Computed values

CuGdKO₃ (space group C2/m)
functional: r2SCAN+U
frequency of the softest optical mode at the Brillouin-zone center: 99 cm^-1

Co₅Fe₃ (space group Cmmm)
functional: r2SCAN meta-GGA
modulus of rigidity (G): 109 GPa
elastic modulus (E): 276 GPa

TaYSr₂O₆ (space group Fm3̄m)
functional: HSE06 hybrid DFT
calculated minimum direct energy gap: 5.05 eV
observed: TaYSr2O6 (P21/c): optical gap 4.7 eV (at room temperature, from the onset of optical absorption)

(100)-oriented ZnBaSbF surface (space group P4/nmm)
functional: r2SCAN meta-GGA
surface energy per unit area: 0.54 J m⁻²